Simulation summary

| Formula | Space group | Case | Theory | V/N [Å3/atom] | experimental value |
|---|---|---|---|---|---|
| tetragonal CaIr2Si2 | #139 | - | r²SCAN | 16.7 | - |
| trigonal ordered Hf0.5Zr1.5N | #164 | - | r²SCAN | 16.1 | - |
| orthorhombic Au2Ca7Pd2 | #44 | - | r²SCAN | 27.7 | - |
| CaNiRuB2 | I-4m2 | - | r²SCAN | 13.7 | - |
| monoclinic MgPt2Se6 | #12 | spin-restricted | r²SCAN | 21.8 | - |
| La3Pd4Zn7 | C2/m | - | r²SCAN | 19.1 | - |
| tetragonal Fe7Mn6 | #139 | - | r²SCAN | 12.5 | - |
| rhombohedral InS2Sb | #166 | - | r2SCAN+rVV10 | 24.6 | - |
| orthorhombic N4ReSr3 | #42 | - | r²SCAN | 17.2 | - |
| ZnIn2SnO6 | Ibca | - | r²SCAN | 12.4 | - |
| orthorhombic NbNi4 | #74 | - | r²SCAN | 11.8 | - |
| CIPS (copper indium phosphorus sulfide) | #9 | - | r²SCAN | 22.1 | - |
| monoclinic As3NSn2Zn2 | #5 | - | r²SCAN | 21.7 | - |
| orthorhombic Sc2SrTe4 | #62 | - | r²SCAN | 31.2 | - |
| monoclinic Th3Y | #12 | - | r²SCAN | 32.2 | - |
| tetragonal Al7Sr2Zn | #115 | - | r²SCAN | 21.8 | - |
| tetragonal IPZn2 | #122 | - | r²SCAN | 25.7 | - |
| rhombohedral PbTeY2 | #166 | - | r2SCAN+rVV10 | 30.2 | - |
| double perovskite O6OsSr2Y | - | - | r²SCAN | 13.8 | - |
| monoclinic Bi4O4Se3 | #8 | - | r²SCAN | 19.9 | - |
| monoclinic BaBi2O4 | #12 | - | r²SCAN | 21.5 | - |
| tetragonal AlGeRe | #107 | - | r2SCAN+rVV10 | 14.1 | - |
| tetragonal BeMgSe2 | #122 | - | HSE | 21.3 | - |
| Ti4O | P2/c | - | r²SCAN | 14.3 | - |
| rhombohedral Li2Mn3NiO8 | #166 | - | r2SCAN+U | 9.8 | - |
| rhombohedral Bi2Sb2Se3 | #166 | - | optB86b-vdW | 29.6 | - |
| orthorhombic GaNi3Pr4 | #25 | - | r²SCAN | 23.4 | - |
| tetragonal yttrium digermanate | #92 | - | r²SCAN | 13.2 | volume 13.01 Å³/atom (295 K, diffraction) |
| chalcopyrite As2BeSn | - | - | r²SCAN | 22.3 | - |
| tetragonal CuInMg2Se4 | #82 | - | r²SCAN | 25.4 | - |
| tetragonal Ba3Nb2O7 | #139 | - | HSE | 14.9 | - |
| rock-salt CaO | Fm-3m | - | r2SCAN+rVV10 | 13.7 | volume 13.94 Å³/atom (298 K, diffraction) |